Computed values

| Crystal | Symmetry | Case | Theory | Result | experiment |
|---|---|---|---|---|---|
| TiV2O4 | Fd-3m, No. 227 | - | r2SCAN+rVV10 | max. atomic moment 2.00 μB; net magnetization 0.00 T; energetic preference for ferromagnetism over the lowest-lying alternative ordering -275 meV per magnetic atom | - |
| GaAl2N3 | Cmc21 | - | the study of doping limits (r2SCAN, against HSE06's band edges) | p-type Fermi-level pinning energy above the valence-band maximum 0.32 eV; n-type doping limit below the conduction band minimum -0.13 eV; min(n-type doping limit below CBM, p-type doping limit above VBM) -0.13 eV | - |
| C15 UIr2 | - | - | DFT-r2SCAN | formation energy per atom -0.68 eV atom⁻¹ | - |
| CaAuSn | Imm2 | - | DFT-r2SCAN | average volume per atom 24.0 A^3/atom | CaAuSn (Pnma): volume = 23.54 Å³/atom (diffraction) |
| pentafluorophosphorane | P63/mmc, No. 194 | - | QSGW | calculated bandgap energy 15.65 eV | - |
| Zn18NiW17N36 | P3m1, No. 156 | - | DFT-r2SCAN | average volume per atom 9.8 A^3/atom | - |
| BaSr5Nb36O96 | C2, No. 5 | - | DFT-r2SCAN | magnetic moment per atom 0.00 Bohr magnetons per atom | - |
| Sr16Rh8Ta7AsO48 | I4/m | (100) surface | DFT-r2SCAN | surface energy γ 1.51 J/m^2 | - |
| TmCuS2 | Pnma, No. 62 | (101) surface | DFT-r2SCAN | surface energy γ 0.57 J/m^2 | - |
| Ru2MoAl | Fm-3m | (211) surface | DFT-r2SCAN | surface energy γ 2.42 J/m^2 | - |
| Hf2V3Co | R-3m, No. 166 | (21-31) surface, non-spin-polarized | DFT-r2SCAN | electron work function 3.55 eV | - |
| Li4Pd3Ga | Immm | - | DFT-r2SCAN | mean formation energy of a set of vacancies 0.68 eV | - |